{"compound": "Hg2Zn3S4Se", "space_group": "Imm2, #44", "system": "+3% [100]/[010] shear strain", "method": "DFT-PBE", "calculated band-gap energy [eV]": 0.36}
{"compound": "Ag3Pt", "space_group": "Pm-3m", "method": "DFT-PBE", "B_0 [GPa]": 122}
{"compound": "Fe5Co4Pt", "space_group": "P4/mmm", "method": "DFT-PBEsol", "heat of formation [eV per atom]": -0.04}
{"compound": "SbGaAs2", "space_group": "R3m, #160", "method": "MACE-MPA-0 (machine-learned potential)", "remark": "doubtful: the cell is unstable against strain in DFT", "elastic modulus C11 [GPa]": 58.56, "elastic modulus C12 [GPa]": 35.61, "elastic modulus C13 [GPa]": 21.37, "elastic modulus C33 [GPa]": 42.50, "elastic modulus C44 [GPa]": -39.47}
{"compound": "K2IrF6", "space_group": "P-3m1, #164", "method": "HSE03", "maximum local spin moment [μB]": 0.792}
{"compound": "Sr2PtPd3As4", "space_group": "Cm, #8", "system": "(001) biaxial strain, ε_∥ = +2.4%, ε_⊥ = 0", "method": "PET-MAD-S 1.6 (machine-learned potential)", "total energy per atom referenced to zero strain [meV per atom]": 12.17, "direction-averaged in-plane stress σ_ip (positive for tension) [GPa]": 3.692}
{"compound": "SrFe2HfO6", "space_group": "R3, #146", "system": "ε_biax = +3% in the (0001) plane", "method": "DFT-r2SCAN", "atomic volume [A^3/atom]": 12.2}
{"compound": "Sr2FeTaO6", "space_group": "P4/mmm, #123", "system": "+6.75% [100]/[001] shear strain", "method": "MACE-MPA-0 (machine-learned potential)", "total energy per atom referenced to zero strain [meV per atom]": 13.71, "shear stress σ_s [GPa]": 5.046}
{"compound": "ordered W0.5Mo0.5N", "space_group": "Cc, #9", "method": "DFT-PBE", "DOS near E_F (about ±0.4 eV) [states/eV per atom]": 0.392}
{"compound": "ordered SnS1.5Se0.5", "space_group": "Imm2, #44", "system": "ε_biax = -0.75% in the (001) plane", "method": "DFT-r2SCAN", "atomic volume [A^3/atom]": 24.3}
{"compound": "WMoO6", "space_group": "P4cc", "system": "-1.5% biaxial strain in the (100) plane", "method": "DFT-r2SCAN", "total energy per atom referenced to zero strain [meV per atom]": 3.306, "direction-averaged in-plane stress σ_ip (positive for tension) [GPa]": -2.726}
{"compound": "SrFeCO2", "space_group": "P4/mmm, #123", "method": "DFT-PBEsol", "remark": "doubtful: it includes the strain energy of another functional's geometry", "heat of formation [eV per atom]": -0.97}
{"compound": "ordered Si0.5Ge0.5", "space_group": "P-6m2, #187", "system": "+2% [11-20] uniaxial strain, lateral dimensions fixed", "method": "Tersoff (force field)", "remark": "without LO-TO splitting", "highest-frequency Γ mode without LO–TO splitting [cm^-1]": 494, "measured": "Si0.5Ge0.5 (diamond-type random alloy, Fd-3m): highest zone-centre phonon = 490 cm⁻¹ (film, 300 K, Raman scattering)"}
{"compound": "HfSiC2", "space_group": "P63mc", "system": "+1% biaxial strain in the (10-10) plane", "method": "DFT-PBEsol", "lowest ω_opt(Γ) (< 0 if imaginary) [cm^-1]": 43.77}
{"compound": "Sn4Ge2HfSiO16", "space_group": "Fmmm, #69", "system": "+3.6% [001]/[010] shear strain", "method": "DFT-PBE", "orientationally averaged effective hole mass (harmonic average) [m_0]": 2.069, "total energy per atom referenced to zero strain [meV per atom]": 2.179, "shear stress σ_s [GPa]": 1.708}
{"compound": "wurtzite InN", "space_group": "P63mc, #186", "method": "revPBE+D3", "lowest ω_opt(Γ) (< 0 if imaginary) [cm^-1]": 78.58}
{"compound": "ordered Ge0.875Sn0.125", "space_group": "Amm2, #38", "method": "DFT-r2SCAN", "heat of formation [eV per atom]": 0.04}
{"compound": "LiCuBi2S6", "space_group": "R3, #146", "method": "MACE-MPA-0 (machine-learned potential)", "B_0 [GPa]": 57}
{"compound": "γ-Ni", "method": "DFT-PBE", "B_0 [GPa]": 206, "measured": "bulk modulus = 177.3 GPa (293 K, unmagnetised, soft)"}
{"compound": "FeCl2", "space_group": "C2/m, #12", "system": "uniaxially strained by +1.5% along [010]", "method": "DFT-r2SCAN", "remark": "not the ground state", "maximum local spin moment [μB]": 3.487, "measured": "unstrained FeCl2 (hexagonal, R-3m): ordered moment = 4.4 μB (for Fe, neutron diffraction)"}
{"compound": "Li4Cd2SnGeS8", "space_group": "Pm, #6", "method": "PBE0@PBE", "calculated band-gap energy [eV]": 3.89}
{"compound": "KSn2Cl5", "space_group": "I4/mcm", "system": "at 4 GPa", "method": "DFT-r2SCAN", "remark": "without LO-TO splitting", "highest-frequency Γ mode without LO–TO splitting [cm^-1]": 246}
{"compound": "NaSbTe2", "space_group": "P3m1", "method": "DFT-PBE", "remark": "doubtful: it includes the strain energy of another functional's geometry", "heat of formation [eV per atom]": -0.33}
{"compound": "In3GaTe2Se2", "space_group": "P3m1, #156", "system": "uniaxially strained by -1.5% along [1-100]", "method": "PBE+D3(BJ)", "average transverse strain [%]": 0.398}